DFT results

compound	symmetry	case	experimental value	theory	remark	result
GaK₂H₅	P4/mmm, no. 123	-	-	DFT (PBEsol)	without LO-TO splitting	highest zone-center phonon frequency 1426 cm-1
CuIrWV	Pmmm, no. 47	-	-	MS0	-	volume 13 Å³/atom
CuInTe2	I-42d	-1% biaxial strain in the (110) plane	-	PET-OMAD-S (machine-learned potential)	without LO-TO splitting	highest zone-center phonon frequency 186 cm-1
BiLaBa₂O₆	Fm-3m, no. 225	-	-	MACE-MPA-0+D3(BJ) (machine-learned potential)	-	lowest optical phonon at the zone centre (negative if imaginary) -143.3 cm⁻¹
MoWY₂	P4mm, no. 99	-	-	DFT (PBEsol)	-	lowest optical phonon at the zone centre (negative if imaginary) 75.92 cm⁻¹; resistivity from phonons at 300 K (in the basal plane) 25.41 μΩ cm; resistivity from phonons at 300 K (along c) 45.18 μΩ cm; electron-phonon coupling constant λ 0.448; electrons' mean free path at 300 K 4.392 nm
Ni6GeSi2	P-6	on the lattice of Pd6GeSi2	-	DFT (PBEsol)	-	density of states within about 0.2 eV of the Fermi level 0.410 states/eV per atom
NbMoS4	Amm2	-	-	r²SCAN+D3(BJ)	-	volume 19 Å³/atom
In3Al2N3P2	Cm	-	-	r²SCAN+D3(BJ)-ATM	-	formation energy -0.5 eV/atom
Ga₂PtMg₆	P-62m, no. 189	-	-	DFT (PBEsol)	without LO-TO splitting	highest zone-center phonon frequency 282 cm-1
Zr3TiSe2Te6	P2/m	+2% biaxial strain in the (001) plane	-	r2SCAN meta-GGA	-	calculated band gap 0.0 eV
SnPbGe2Te6	P312	-	-	vdW-DF3-opt2	-	formation energy -0.1 eV/atom
V₂GeSn	Pmm2, no. 25	-	-	PET-OMAD-S (machine-learned potential)	-	volume 19 Å³/atom
Ni₃RuLu₂	R-3m, no. 166	biaxially strained by -2.4% in the (10-10) plane	-	DFT (PBEsol)	without LO-TO splitting	highest zone-center phonon frequency 317 cm-1
mercury gallium selenide	P-42m, no. 111	-	-	TM	-	formation energy -0.5 eV/atom
HSbS₂	C2/m, no. 12	-	-	HSE06+D3(BJ)	-	formation energy -0.3 eV/atom
Al₃Ga₂P₃As₂	R3m, no. 160	biaxially strained by -0.5% in the (0001) plane	-	r2SCAN meta-GGA	-	lattice constant a 3.906 Å; lattice constant c 48.18 Å; density 3.625 g/cm³; mean distance to the nearest neighbour 2.385 Å; shortest distance from P to its first shell of neighbours 2.364 Å; longest distance from P to its first shell of neighbours 2.384 Å
fluorite-type Ga₂Pt	-	-	-	TPSS	-	density of states within about 0.2 eV of the Fermi level 0.385 states/eV per atom; mean Fermi velocity 10.48 10⁵ m/s
Al₂Zn₂MgO₆	R3m, no. 160	-	-	DFT (PBEsol)	-	calculated band gap 2.2 eV
KTaO3	Pm-3m	-	thermal conductivity 13.1 W/(m K) (300 K)	PET-OMAD-S (machine-learned potential)	-	lowest optical phonon at the zone centre (negative if imaginary) 108.3 cm⁻¹; mean lattice thermal conductivity at 300 K 15.26 W/(m K); mean lattice thermal conductivity at 300 K with a single isotope of each element 15.34 W/(m K)
HfZr2TiO8	P-42m	-1% biaxial strain in the (100) plane	-	r2SCAN meta-GGA	-	energy relative to the unstrained cell 3.052 meV/atom; mean in-plane stress, positive in tension -4.571 GPa
3R-MoSe2	R3m	-3% uniaxial strain along [11-20]	-	DFT-LDA	-	lowest optical phonon at the zone centre (negative if imaginary) 171.6 cm⁻¹
SrGe2S3	P-3m1	-	-	DFT (PBEsol)	-	volume 22 Å³/atom
Ga₃PtMg	I4mm, no. 107	-	-	LDA (VWN)	-	calculated band gap 0.0 eV
ZnCdGeS₄	I-4, no. 82	-	-	mBEEF	-	formation energy -0.6 eV/atom